When scheelite-type ScVO4 in I4_1/a, tetragonal (+1.5% biaxial strain in the (001) plane) is calculated with r2SCANh, the computed band gap is 3.69 eV. In the lab, unstrained ScVO4 (I41/amd) shows an optical gap of 3.49 eV (77 K, lowest band of the luminescence excitation spectrum).

We ran DFT-HSE06 on GaIn4N5 in Imm2, orthorhombic and found that its computed band gap is 0.80 eV. In experiments on Ga0.2In0.8N (alloy, P63mc), the band gap is 0.98 eV (film, 10 K, photoluminescence).

We ran HSE12s on Mg3Zn2Se2Te3 in Imm2 (on the lattice of Cd3Zn2Se2Te3) and found that its computed band gap is 2.51 eV.

We ran PBEsol+SOC on TiPdTe4 in P-3m1, trigonal (on the lattice of PtPdTe4) and found that its computed band gap is 0.00 eV.

When Pt2NiZn in Cmmm, orthorhombic is calculated with DFT-HSE06, the computed band gap is 0.00 eV.

We ran EV93 on anti-K2NiF4-type Ca4Bi2O and found that its computed band gap is 0.89 eV.

When RbNaMg2P2 in P4mm is calculated with optB88-vdW, the computed band gap is 1.23 eV.

We ran HISS on Y5LaN6 in C2/m, monoclinic and found that its computed band gap is 1.59 eV.

When Ga2Al2N3P in Cmm2, orthorhombic (+1% biaxial strain in the (001) plane) is calculated with MS0, the computed band gap is 0.40 eV.

We ran DFT-r2SCAN on Mo4InGeC2 in P-6m2 and found that its computed band gap is 0.00 eV.

When MgMoO4 in C2/c, monoclinic is calculated with DD-PBE0, the computed band gap is 4.95 eV. As measured, MgMoO4 (C2/m) has an optical gap of 4.97 eV (the energy at which the edge's Urbach tails converge, from 100 to 500 K, by optical absorption, on a single crystal).

We ran WC on pyrite-type GeO2 and found that its computed band gap is 0.70 eV. Experiment gives GeO2 (rutile, P42/mnm) a band gap of 4.68 eV.

We ran HSE12 on YScB4 in P6/mmm, hexagonal and found that its computed band gap is 0.00 eV.

When In2MnZnF6 in Fm-3m, cubic is calculated with PBEsol+U, the computed band gap is 2.73 eV.

When spinel GeSi2N4 is calculated with DD-r2SCANH, the computed band gap is 5.18 eV.

We ran RS-DDH on Ca4PbO5 in I4/m, tetragonal and found that its computed band gap is 4.19 eV.

We ran DFT-HSE06 on Cd8S7O in P3m1, trigonal and found that its computed band gap is 1.77 eV.

We ran LDA (VWN)+SOC on hcp Ru in P63/mmc (+2% uniaxial strain along [1-100]) and found that its computed band gap is 0.00 eV. In the lab, unstrained Ru (P63/mmc) shows a band gap of 0 eV (a metal, no gap).

We ran DFT-PBEsol on CrAu4 in C2/m, monoclinic (+1.5% biaxial strain in the (001) plane) and found that its computed band gap is 0.00 eV.

When Bi4SOSe2Cl4 in Cm, monoclinic is calculated with DD-PBE0, the computed band gap is 2.21 eV.

When MnCrB2 in Amm2 is calculated with HISS, the computed band gap is 0.00 eV.

We ran DFT-HSE06 on BaRu2O6 in P-31m, trigonal (on the lattice of CaRu2O6) and found that its computed band gap is 0.00 eV.

When Li2PbGeTe3Se in Cm, monoclinic is calculated with DFT-PBEsol, the computed band gap is 0.52 eV.

We ran DFT (LDA) on Rb2KIrF6 in Fm-3m, cubic and found that its computed band gap is 2.52 eV.

We ran DFT-HSE06 on 3R-CuAlO2 (+0.5% biaxial strain in the (10-10) plane) and found that its computed band gap is 3.43 eV.

When Na2HfAs2 in P-3m1, trigonal is calculated with M06-SX, the computed band gap is 0.56 eV.

We ran DFT (LDA) on hexagonal BaBr2 in P-62m (-1.5% uniaxial strain along [1-100]) and found that its computed band gap is 3.51 eV.

We ran DFT-HSE06 on full-Heusler TaFe2Al in Fm-3m (at 8 GPa) and found that its computed band gap is 1.78 eV.

When CaWO4 in P2/c, monoclinic is calculated with DFT-PBEsol, the computed band gap is 3.44 eV.

We ran GW (G₀W₀@HSE06) on CsOsF6 in R-3, rhombohedral and found that its computed band gap is 6.59 eV.

When K4IClBr2 in I-4 (+1.5% biaxial strain in the (001) plane) is calculated with HSEsol, the computed band gap is 4.96 eV.

We ran HSE06+D3(BJ) on SiAs in R-3m, rhombohedral and found that its computed band gap is 0.65 eV. In the lab, SiAs (C2/m) shows a band gap of 1.45 eV (powder, diffuse reflectance).